DFT results

formula & space group & functional & remark & result & observed \\
\hline
orthorhombic FeMnNaH7 & Imm2 & GGA-PBE & - & computed minimum vertical gap between the valence and conduction bands 1.01 eV & - \\
NaAcS2 & I41/amd & HSE & - & computed minimum vertical gap between the valence and conduction bands 3.67 eV & - \\
rhombohedral VMg3O4 & R-3m & r²SCAN & - & computed minimum vertical gap between the valence and conduction bands 2.26 eV & - \\
defect chalcopyrite cadmium gallium sulfide & - & r²SCAN & - & density 3.95 g/cm^3; energy relative to competing phases -34 meV atom⁻¹ & density = 4.03 g/cm³ (defect chalcopyrite) \\
orthorhombic Mn6Lu2O9 & Cmcm & r2SCAN+U & - & density 6.88 g/cm^3 & - \\
cubic TmNaRb2Cl6 & Fm-3m & r2SCAN+rVV10 & - & V/N 28.6 Å³ per atom & TmNaRb2Cl6 (P4/nbm): volume = 29.38 Å³/atom (diffraction) \\
monoclinic La2Si2O7 (lanthanum pyrosilicate) & C2/m & r²SCAN & - & ΔHf -3.43 eV per atom & - \\
Hf3Nb6Se & Cmcm & r2SCAN+rVV10 & - & V/N 18.8 Å³ per atom & - \\
K2RhO3 & Cmcm & r²SCAN & the magnetic order is undecided & net magnetic moment μ 0.17 μB/atom & - \\
rhombohedral PbRhLi2 & R-3m & r²SCAN & - & net magnetic moment μ 0.00 μB/atom & - \\
tetragonal ZnNd2BaS5 & I4/mcm & r2SCANh & 4f moments left out & net magnetic moment μ 0.00 μB/atom & - \\
orthorhombic NiCoW2Si2 & Cmcm & r²SCAN & - & G 173.2 GPa; Young's modulus of elasticity 435 GPa & - \\
orthorhombic RbGeCl3 (rubidium germanium trichloride) & Ama2 & HSEsol & - & computed minimum vertical gap between the valence and conduction bands 4.57 eV; density 2.83 g/cm^3; energy relative to competing phases 6 meV atom⁻¹ & RbGeCl3 (P21/m): optical gap = 3.9 eV (powder, UV-visible absorption edge) \\
tetragonal FeCuCsF6 & P41 & r²SCAN & - & energy by which the lowest altermagnetic ordering is favored over its best non-AM competitor -10.9 meV per magnetic atom; avg. altermagnetic splitting ΔE_avg 0.000 eV; max. AM spin splitting 0.00 eV; current spin polarization along the optimal direction 0.0 % & - \\
orthorhombic FeTlBr3 & Pnma & r2SCAN+U+rVV10 & - & ΔHf -0.91 eV per atom & - \\
orthorhombic Sn2AcBr7 & Cmc21 & HSE & - & computed bandgap energy 3.78 eV & - \\